Computed values

CoNiPt2 (space group P-6m2) | r2SCAN (remark: doubtful: two programs disagree under PBEsol) | magnetic moment per atom 0.88 μ_B/atom
Sn2VMo2Te10 (space group P-3m1) | rVV10 | magnetic moment per atom 0.08 μ_B/atom
Sc3NbMn4 (space group Pmmm) | PBEsol | magnetic moment per atom 0.66 μ_B/atom
Ti2CrIr2NiGa2 (space group P-4m2) | PBEsol | magnetic moment per atom 0.13 μ_B/atom
MnO (manganese(II) oxide) (space group Cm), at 2 GPa | N12 | magnetic moment per atom 0.00 μ_B/atom
MnFe2Ga (space group P4/mmm) | HSE06 | magnetic moment per atom 2.37 μ_B/atom
NiCO3 (space group R-3c), -1% uniaxial strain along [1-100] | r2SCAN (remark: not the ground state) | magnetic moment per atom 0.40 μ_B/atom
CsCl-type CoFe, under biaxial strain of +1.5% in the (110) plane | LDA | magnetic moment per atom 2.18 μ_B/atom [expt.: unstrained CoFe (CuZn type, Pm-3m): saturation moment per atom = 2.35 μB (0 K, ordered state)]
Ta2MnSe4 (space group C2/m), spins up-up-down | LDA (VWN) | magnetic moment per atom 0.22 μ_B/atom
FeCo4Ni4 (space group I4/mmm) | MS1 | magnetic moment per atom 1.38 μ_B/atom
Pd3Ni13 (space group P-6m2), at 5 GPa | HSE06 | magnetic moment per atom 0.79 μ_B/atom
NpNi2Si2 (space group I4/mmm) | HSE12 (remark: not the ground state) | magnetic moment per atom 0.72 μ_B/atom
Co4CuNiAl2 (space group Cmmm) | r2SCAN | magnetic moment per atom 0.77 μ_B/atom
Sr4Hf3RuO12 (space group P4/mmm) | PBEsol | magnetic moment per atom 0.07 μ_B/atom
MoPt4Se10 (space group C2/m) | MVS | magnetic moment per atom 0.15 μ_B/atom
Cs2KTiF6 (space group Fm-3m) | LDA | magnetic moment per atom 0.10 μ_B/atom
FeCo3B2 (space group Fmm2) | PBEsol | magnetic moment per atom 0.81 μ_B/atom
Fe5GaIn2 (space group P4/mmm) | r2SCAN | magnetic moment per atom 1.64 μ_B/atom
UNiSn2 (space group P4/nmm) | AM05 (remark: not the ground state) | magnetic moment per atom 0.34 μ_B/atom
Ti2FeIr2CoAl2 (space group P-4m2) | MVS (remark: doubtful) | magnetic moment per atom 0.03 μ_B/atom
D022 VPd3 (space group I4/mmm) | HSEsol | magnetic moment per atom 0.29 μ_B/atom
CrZr2NbN4 (space group C2/m) | r2SCAN | magnetic moment per atom 0.32 μ_B/atom
HfTiIr2Co2Ga2 (space group P-4m2), fixed HfMnIr2Co2Ga2 cell | r2SCAN | magnetic moment per atom 0.25 μ_B/atom
Ru3Cu2Co7 (space group P3m1) | r2SCAN | magnetic moment per atom 1.01 μ_B/atom
MnPd5As (space group P4/mmm), moments aligned ↑↑↓ | PBEsol | magnetic moment per atom 0.20 μ_B/atom
HfFe4Pt (space group F-43m), spins up-up-down-down | r2SCAN | magnetic moment per atom 0.00 μ_B/atom
RuCoPbO6 (space group P312) | PBEsol | magnetic moment per atom 0.11 μ_B/atom
AgNi2IO6 (space group R3), under biaxial strain of +1% in the (0001) plane | HSE06 (remark: not the ground state) | magnetic moment per atom 0.40 μ_B/atom
Fe2Pd2Ni3 (space group C2/m), biaxially strained by +1.6% in the (001) plane, cell otherwise fixed | PBEsol | magnetic moment per atom 1.19 μ_B/atom
Mn5Ge3 (space group I4/mcm) | r2SCAN | magnetic moment per atom 1.94 μ_B/atom [expt.: Mn5Ge3 (P63/mcm): net moment = 1.62 μB/atom (on a bulk sample)]
Fe2NiB2 (space group P4/mbm) | PBEsol+SOC | magnetic moment per atom 0.62 μ_B/atom
NiRuF6 (space group P312), [1-100] axis strained uniaxially by -2% | PBEsol | magnetic moment per atom 0.50 μ_B/atom